First-principles data

Calculations on CsScIr5Ge2 in P4/mmm with DFT (r2SCAN) yield a volume of 20.3 Å³/atom. Calculations on tetragonal MgNbAl$_2$ in P4/mmm, no. 123 with DFT-PBEsol yield a volume of 16.6 Å³/atom. With optB86b-vdW, we obtain for monoclinic SnGeCl$_2$F$_4$ in Cm, no. 8 a volume of 17.5 Å³/atom. Calculations on orthorhombic RaZrS$_3$ in Pnma, no. 62 with r2SCAN+rVV10 yield a volume of 25.6 Å³/atom. Calculations on monoclinic KSH (potassium hydrosulfide) in P2$_1$/m, no. 11 with HSEsol yield a volume of 22.5 Å³/atom. With DFT (r2SCAN), we obtain for NaNb4C2N3 in R-3m a volume of 11.4 Å³/atom. With r2SCAN+D4, we obtain for Bi(OH)2F in Pmmn a volume of 10.7 Å³/atom. Calculations on C14 PrOs$_2$ with r2SCAN+rVV10 yield a volume of 18.8 Å³/atom. Experimentally, PrOs2 (Fd-3m) has a volume of 18.75 Å³/atom (diffraction).